Simulation summary

formula & symmetry & system & functional & result & observed \\
\hline
tetragonal PtS & - & P = 6 GPa & PET-OMat-S (machine-learned potential) & atomic volume 18.1 Å³ per atom & PtS (P42/mmc) at ambient pressure: volume = 18.36 Å³/atom (diffraction) \\
Ag2PtSc & P4/mmm, #123 & P = 10 GPa & r2SCAN & density of states N(E) averaged over approximately EF ± 0.2 eV 0.607 states/eV per atom; mean Fermi velocity ⟨vF⟩ 4.681 10⁵ m/s & - \\